Simulation summary

- barium monosilicide (BaSi) (Cmcm), (0 0 1) facet, 6.1 Å thick film: PBE E$_{vac}$ − E$_{F}$ 2.64 eV
- IrO2 (Pa-3), (001) surface, 4.9 Å film: r2SCAN E$_{vac}$ − E$_{F}$ 5.52 eV
- hcp germanium, (0001) facet, 10.0 Å thick film: PW91 E$_{vac}$ − E$_{F}$ 4.56 eV; vs lab value: Ge (Fd-3m): work function 4.8 eV (in vacuum)
- InHf (Pnma), (0 1 0) facet, 6.1 Å thick film: PBE E$_{vac}$ − E$_{F}$ 4.31 eV
- Al3In (I4/mmm), (100) surface, 10.5 Å film: PBEsol E$_{vac}$ − E$_{F}$ 4.30 eV
- rutile VO2 (P42/mnm), (100) surface, 4.5 Å film: PBEsol E$_{vac}$ − E$_{F}$ 5.44 eV; vs lab value: VO2 (P21/c): work function 4.81 eV
- cubic strontium disilicide, (0 0 1) facet, 6.5 Å thick film: PBEsol E$_{vac}$ − E$_{F}$ 3.44 eV
- TaAsBr (R3m), isolated sheet, 2L: PBE+D3(BJ) (remark: doubtful) E$_{vac}$ − E$_{F}$ 3.87 eV
- WGeSi (I4mm), (100) surface, 4.9 Å film: WC E$_{vac}$ − E$_{F}$ 4.68 eV
- B2 MnV, (1 1 0) facet, 8.0 Å thick film: PBE (remark: doubtful) E$_{vac}$ − E$_{F}$ 4.49 eV
- Al$_{8}$Co$_{3}$ (C2/m), (1 0 0) facet, 8.0 Å thick film: r2SCAN E$_{vac}$ − E$_{F}$ 3.95 eV
- IrRu (P4/mmm), (1 1 0) facet, 7.7 Å thick film: LDA E$_{vac}$ − E$_{F}$ 5.60 eV
- CoB (Pnma), (100) surface, 12.9 Å film: PBE E$_{vac}$ − E$_{F}$ 4.30 eV
- FeAl (Pm-3m), (110) surface, 6.1 Å film: r2SCAN (remark: doubtful) E$_{vac}$ − E$_{F}$ 4.60 eV
- ZnCu$_{6}$ (R-3m), (11-20) facet, 5.1 Å thick film: PBEsol E$_{vac}$ − E$_{F}$ 4.47 eV
- FeLaSi (P4/nmm), (1 0 0) facet, 12.1 Å thick film: PW91 (remark: doubtful) E$_{vac}$ − E$_{F}$ 2.81 eV; vs lab value: FeLaSi (P4/nmm): work function 3.2 eV (powder)
- α-molybdenum digermanide, (0 0 1) facet, 12.8 Å thick film: PBEsol E$_{vac}$ − E$_{F}$ 4.02 eV
- trigonal tellurium, (0001) facet, 13.9 Å thick film: HSE03 E$_{vac}$ − E$_{F}$ 4.70 eV; vs lab value: Te (P3121): work function 4.95 eV
- CoMnSi (Pnma), (0 1 0) facet, 7.1 Å thick film: LDA E$_{vac}$ − E$_{F}$ 5.02 eV
- lutetium nickel borocarbide (LuNi$_{2}$B$_{2}$C) (I4/mmm), (1 0 0) facet, 5.2 Å thick film: PBEsol E$_{vac}$ − E$_{F}$ 3.97 eV
- delta-Al$_{3}$Ni$_{2}$ (P-3m1), (0001) facet, 19.7 Å thick film: LDA E$_{vac}$ − E$_{F}$ 4.37 eV
- AgCuF4 (P21/c), (001) surface, 8.0 Å film: LDA E$_{vac}$ − E$_{F}$ 6.86 eV
- marcasite-type nickel diarsenide, (0 1 0) facet, 8.6 Å thick film: PBE E$_{vac}$ − E$_{F}$ 4.71 eV
- indium bismuthide (InBi), (100)-oriented film, with a thickness of about 10 Å: PBE E$_{vac}$ − E$_{F}$ 3.93 eV
- ordered Zr$_{0.5}$Ti$_{0.5}$Si (P2$_{1}$/m), (0 1 0) facet, 5.5 Å thick film: PBEsol E$_{vac}$ − E$_{F}$ 3.94 eV
- L12 Pd$_{3}$Fe, (1 1 1) facet, 6.7 Å thick film: PBE E$_{vac}$ − E$_{F}$ 4.96 eV
- IrCo2Ni, (100) film, about 10 Å thick ({100} on the underlying tetragonal axes), with Al for the outermost Co: r2SCAN (remark: doubtful) E$_{vac}$ − E$_{F}$ 4.52 eV
- GaTh$_{2}$ (I4/mcm), (1 0 0) facet, 11.2 Å thick film: r2SCAN E$_{vac}$ − E$_{F}$ 2.80 eV
- HfTi$_{2}$CN$_{2}$ (I4/mmm), (1 1 0) facet, 6.6 Å thick film: r2SCAN E$_{vac}$ − E$_{F}$ 2.90 eV
- B2 ZnLa, (1 1 0) facet, 10.6 Å thick film: PBE E$_{vac}$ − E$_{F}$ 2.90 eV
- tantalum mononitride (TaN), (11-20)-oriented film, with a thickness of about 7 Å: HSEsol (remark: doubtful: this k-mesh is coarse for a metal) E$_{vac}$ − E$_{F}$ 4.65 eV
- eta-Sn$_{4}$Au (Ccce), (0 0 1) facet, 9.8 Å thick film: r2SCAN E$_{vac}$ − E$_{F}$ 4.43 eV